At the PBE0 level, anglesite (PbSO₄) shows an a of 8.530 Å, a lattice constant b of 5.482 Å and a lattice parameter c of 7.062 Å. When PbSO4 (Pnma) is measured, a = 8.48 Å (synchrotron powder XRD, on the paper's own axes). According to optB88-vdW, hexagonal Th₇Rh₃ in P6₃mc, no. 186 has an a of 10.046 Å and a lattice parameter c of 6.299 Å. When Th7Rh3 (P63mc) is measured, a = 10.031, c = 6.287 Å (D102). According to r2SCAN+D3, NdAlO3 in R-3c has an a of 5.318 Å and a lattice parameter c of 12.874 Å. In the lab, it shows a = 5.339, c = 12.996 Å (diffraction). At the RPBE level, hexagonal Sc₂Al in P6₃/mmc, no. 194 shows an a of 4.944 Å and a lattice parameter c of 6.230 Å. Experimentally, Sc2Al (P63/mmc) has a = 4.888, c = 6.166 Å (Ni2In type, powder, X-ray diffraction). According to HSE06 hybrid DFT, TmPt2 in Fd-3m has an a of 7.583 Å. Experimentally, it has a = 7.556 Å (MgCu2 type (C15)). At the optB88-vdW level, cubic HgF₂ shows an a of 5.602 Å. Measurements on it find a = 5.55 Å (fluorite type (C1)). According to GGA-PBE, cubic perovskite KMnF3 in Pm-3m has an a of 4.252 Å. Experimentally, it has a = 4.189 Å (cubic perovskite, 298 K). According to AM05, tetragonal KAg₂SbS₄ in I-42m, no. 121 has an a of 6.667 Å and a lattice parameter c of 9.144 Å. When it is measured, a = 6.886, c = 8.438 Å (diffraction). According to HSE06 hybrid DFT, 7M weberite Ca₂Ta₂O₇ has an a of 12.724 Å, a lattice constant b of 7.387 Å, a lattice parameter c of 42.522 Å and a unit-cell angle β of 95.71 deg. According to revPBE, chalcopyrite CuInTe₂ has an a of 6.354 Å and a lattice parameter c of 12.762 Å. Experiment gives it a = 6.179, c = 12.36 Å. According to PBE+D3, ilmenite CoTiO₃ (remark: D3 may have made this false) has an a of 5.033 Å and a lattice parameter c of 13.873 Å. Experimentally, it has a = 5.066, c = 13.918 Å (ilmenite type, 298 K, X-ray diffraction). At the LAK level, rhombohedral Be₂SiO₄ in R-3, no. 148 shows an a of 12.491 Å and a lattice parameter c of 8.276 Å. Experimentally, it has a = 12.472, c = 8.252 Å (phenacite).